Calculated properties

| crystal | symmetry | case | experiment | theory | volume per atom [Å³/atom] |
|---|---|---|---|---|---|
| SnGe2Si3N8 | Pm | -2% uniaxial strain along [100] | - | SevenNet-0 (machine-learned potential) | 12 |
| m-B₃Ni₄ | - | (001)-plane biaxial strain: +2% | unstrained B3Ni4 (C2/c): volume 8.52 Å³/atom (diffraction) | PBE | 9 |